Computed values

AlIn3P3As in Pmm2, at the lattice parameters of Ga3AlP3As by DFT-r2SCAN → modulus of rigidity (Hill average) 28.98 GPa, Hill Young's modulus E_H 81.45 GPa, ν_H 0.405, aggregate compressional wave velocity V_P 5.821 km s⁻¹, polycrystalline transverse sound velocity 2.326 km s⁻¹
C20H8Se2 in P21/c by SevenNet-0+D3(BJ) (machine-learned potential) (remark: doubtful: it relaxed to a cell whose proportions differ from the given one's by over 8%) → wavenumber of the lowest-lying optical phonon at the Brillouin zone centre (negative if imaginary) 30.02 cm-1
CdPbTe2 in P-4m2 by WC → atomic volume 40.3 Å³/atom
Bi2PbGa in Fm-3m by DFT-r2SCAN (remark: doubtful) → DOS within ~0.2 eV of E_F 0.649 states/eV per atom, mean Fermi speed 9.569 10⁵ m/s
Cd3MgS3Se in Pmmm by BEEF-vdW (remark: doubtful: the gap is so narrow that the bands may be crossed or inverted) → calculated band gap 0.04 eV
AgAuAl2O4 in P-6m2 by DFT-HSE06 → calculated band gap 1.55 eV
Co6Mn5Si in Immm, ε_biax = +4.5% in the (001) plane by SOGGA11 → DOS within ~0.4 eV of E_F 0.801 states/eV per atom, spin polarization around the Fermi energy 62.88 %, largest local magnetic moment (spin contribution) 2.790 μB
MoWMg2 in P4mm by SCAN → DOS within ~0.2 eV of E_F 0.682 states/eV per atom, mean Fermi speed 3.667 10⁵ m/s
In2CaTe4 in I422, ε_biax = -1.5% in the (001) plane by DFT-r2SCAN → electron effective mass m* 0.24 m_e
PbCa2Cl6 in P-31m by DFT (LDA) → atomic volume 26.7 Å³/atom
MoCo3Si2 in P4/mmm, on the lattice of MoRu3Si2 by DFT-r2SCAN → polycrystalline transverse sound velocity 2.649 km s⁻¹, Debye temperature (elastic) 373.7 K
Sr2LiO2I in R-3m by DFT-PBEsol → heat of formation -2.28 eV atom⁻¹
PbCu2RhSc4 in R-3m by PET-OMat-S (machine-learned potential) (remark: without LO-TO splitting) → top zone-centre optical mode 227 cm-1
VBaSbO6 in P312 by PET-OMAD-S (machine-learned potential) → wavenumber of the lowest-lying optical phonon at the Brillouin zone centre (negative if imaginary) 63.28 cm-1
PbSiCl6 in Fm-3m by TASK → electron effective mass m* 0.37 m_e
PtCdLa2O6 in R-3, -2.4% strain applied along the [1-100] axis by PET-OMAD-S+D3(BJ) (machine-learned potential) → ΔE vs. the undeformed cell 2.938 meV/atom, uniaxial normal stress (compression negative) -3.200 GPa
NiSeTe in P213, pressurized to 2.5 GPa by DFT-r2SCAN (remark: doubtful: the k-mesh, or the interpolation on it, may be too coarse) → mean nearest-neighbour (NN) spacing 2.512 angstrom, minimum first-shell distance around Ni 2.482 angstrom, longest center-to-vertex distance in the Ni coordination polyhedron 2.572 angstrom
HgSc4As4Se in R3m by BLYP (remark: doubtful) → directional harmonic mean hole mass ⟨1/m_h*⟩⁻¹ 2.616 m_e
orthorhombic NiLuO3, shear strain of +6.75% between the [010] and [100] directions by DFT-r2SCAN → DOS within ~0.4 eV of E_F 0.135 states/eV per atom, spin polarization around the Fermi energy 98.76 %, largest local magnetic moment (spin contribution) 0.986 μB, ΔE vs. the undeformed cell 16.25 meV/atom, τ 7.560 GPa [observed: NiLuO3 (Pnma): ordered moment = 1.4 μB (for Ni, the larger of two Ni sites' moments, at 2 K, by neutron diffraction, on a powder)]
MgAsP in C222, shear strain of +2.25% between the [001] and [010] directions by DFT-r2SCAN → median optical transition energy 4.379 eV, ΔE vs. the undeformed cell 1.091 meV/atom, τ 0.680 GPa
Sn4Ge4SeSTe6 in Pm, ε_biax = +1% in the (001) plane by DFT-r2SCAN → calculated E_g^dir 0.570 eV
HgCd3Se4 in Amm2 by DFT (LDA) → calculated band gap 0.00 eV
SiP in R-3m by HSE06+D3(BJ) → calculated E_g^dir 2.741 eV [observed: SiP (Cmc21): band gap = 1.71 eV]
ZnCdTe2 in R3m by GW (G₀W₀@PBE) → calculated band gap 1.65 eV